Formula  Space group  System  Theory  Result  lab value
HfZrSi2  Pmn21  -  DFT-PBEsol  unit-cell edge length a 3.770 Å; unit cell dimension b 6.892 Å; c 5.243 Å; ρ 7.945 g/cm³; mean nearest-neighbour distance 2.581 Å; shortest interatomic distance 2.457 Å  -
Zn$_2$NCl  R3m  -  PBE+D3(BJ)  unit-cell edge length a 3.447 Å; c 19.35 Å; ρ 4.509 g/cm³; mean nearest-neighbour distance 2.053 Å; mean layer spacing 6.449 Å  -
Cu3SSe2  Cmcm  -  DFT-PBE  unit-cell edge length a 3.857 Å; unit cell dimension b 6.926 Å; c 17.09 Å  -
SnHfS$_4$  P$\bar{3}$m1  -  r²SCAN+D3(BJ)  unit-cell edge length a 3.640 Å; c 11.80 Å  -
SnSiC2  P63mc  -  DFT-PBE  unit-cell edge length a 3.342 Å; c 11.04 Å; ρ 5.311 g/cm³; mean nearest-neighbour distance 1.966 Å; shortest interatomic distance 1.868 Å  -
MoTaN$_2$  P3m1  C$_{\mathrm{N}}$ (site 2 of 4), 1 in every 16 substituted  DFT-PBEsol  unit-cell edge length a 2.878 Å; c 11.44 Å; mean dopant-site bond length (CN = 6) 2.156 Å; volumetric strain based on volume per atom 0.240 %  -
FeCo  Cmmm  -  DFT-PBE  unit-cell edge length a 2.829 Å; unit cell dimension b 4.046 Å; c 4.004 Å; ρ 8.319 g/cm³; mean nearest-neighbour distance 2.451 Å; shortest interatomic distance 2.451 Å  FeCo (phase not stated): density 8.3 g/cm³ (Permendur, nominal 50% Co)
PdFeSi$_4$  R$\bar{3}$m  -  DFT-PBEsol  unit-cell edge length a 3.772 Å; c 20.70 Å; ρ 5.366 g/cm³; mean nearest-neighbour distance 2.313 Å; shortest interatomic distance 2.248 Å  -
Zn$_4$SO$_3$  P$\bar{4}$3m  -  DFT-PBE  unit-cell edge length a 4.821 Å  -
AlGa$_2$N$_3$  P3m1  S$_{\mathrm{N}}$ (next to 3 Al and 1 Ga), 1 in every 12 substituted  DFT-PBE  unit-cell edge length a 3.247 Å; c 7.932 Å; mean dopant-site bond length (CN = 4) 2.297 Å; volumetric strain based on volume per atom 5.997 %  -
orthorhombic FeB$_4$  -  -  DFT-PBE  unit-cell edge length a 4.533 Å; unit cell dimension b 5.292 Å; c 3.005 Å; ρ 4.566 g/cm³; mean nearest-neighbour distance 1.766 Å; shortest interatomic distance 1.707 Å  a = 4.579, b = 5.298, c = 2.999 Å (orthorhombic Pnnm, single crystal X-ray diffraction, on the paper's own axes)
InSc$_4$N$_5$  I4/m  Mn$_{\mathrm{Sc}}$, 1 in every 12 substituted  DFT-PBE  unit-cell edge length a 7.174 Å; c 4.520 Å; mean dopant-site bond length (CN = 6) 2.170 Å; volumetric strain based on volume per atom -1.778 %  -